DFT results

Nb2W2CN3 (Pmm2); DFT-PBEsol; resistivity ρ at 300 K 55 μΩ-cm
1T-hafnium(IV) selenide (P-3m1), uniaxially strained by -1.6% along [11-20]; r2SCAN+rVV10; total energy per atom referenced to zero strain 2.585 meV per atom; axial stress under uniaxial loading (tensile positive) -2.019 GPa
MgCuAgHfTe4 (I-4); mTASK (remark: doubtful); hole eff. mass (directional harmonic avg.) 1.536 m_e
LuAuO2 (P63/mmc); r2SCAN+D3(BJ); hole eff. mass (directional harmonic avg.) 0.686 m_e
GaY2BP4 (Pm); hybrid DFT (HSE06); calculated band-gap energy 0.0 eV
PtTe5 (P2/m), [010], [100] shear strain component = +3.38%; DFT-PBEsol (remark: without LO-TO splitting); highest Γ-point phonon frequency 165 cm⁻¹
RbMgInBr6 (P312); r2SCAN+D3(BJ)-ATM; lowest ω_opt(Γ) (< 0 if imaginary) 43.14 cm⁻¹; average high-frequency dielectric constant 2.961; mean long-wavelength refractive index 1.721; ne − no -0.120
Hf3S4Se2 (P3m1); rSCAN; electron effective mass 0.60 m_e
Au3NbSe4 (P-43m); PET-MAD-S 1.6 (machine-learned potential); heat of formation -0.4 eV per atom
ordered Mg0.5Cd0.5S (P4/mmm); DFT (r2SCAN); calculated band-gap energy 0.7 eV
Sr2CdAsSb (Cmc2_1), (010) biaxial strain, ε = +0.5%; hybrid DFT (HSE06); calculated band-gap energy 1.0 eV
pyrochlore LHO; DFT-PBEsol (remark: without LO-TO splitting); highest Γ-point phonon frequency 747 cm⁻¹; vs observed: highest zone-centre phonon 755 cm⁻¹ (pyrochlore, powder, highest Raman-active mode, F2g, Raman spectroscopy)
MoPt2Au2 (P-3m1), uniaxially strained by +2% along [1-100]; vdW-DF3-opt1; V/N 16 Å³/atom
Se4O9 (R-3), (0001) biaxial strain, ε = -1%; r2SCAN+D3(BJ)-ATM; calculated min. direct gap 2.183 eV
MnCu4In (F-43m), +3% [110] uniaxial strain, lateral dimensions fixed; DFT-PBEsol; DOS near EF (about ±0.2 eV) 0.314 states/eV per atom; DOS spin polarization near EF 36.00 %; maximum local spin moment 3.988 Bohr magnetons; total energy per atom referenced to zero strain 7.080 meV per atom; axial stress under uniaxial loading (tensile positive) 5.478 GPa; vs observed: unstrained MnCu4In (P63mc): ordered moment 4.5 μB (for Mn, at 22 K, by neutron diffraction)
elemental manganese (Mn) (R-3m), external pressure of 15 GPa; hybrid DFT (HSE06); lowest ω_opt(Γ) (< 0 if imaginary) 54.71 cm⁻¹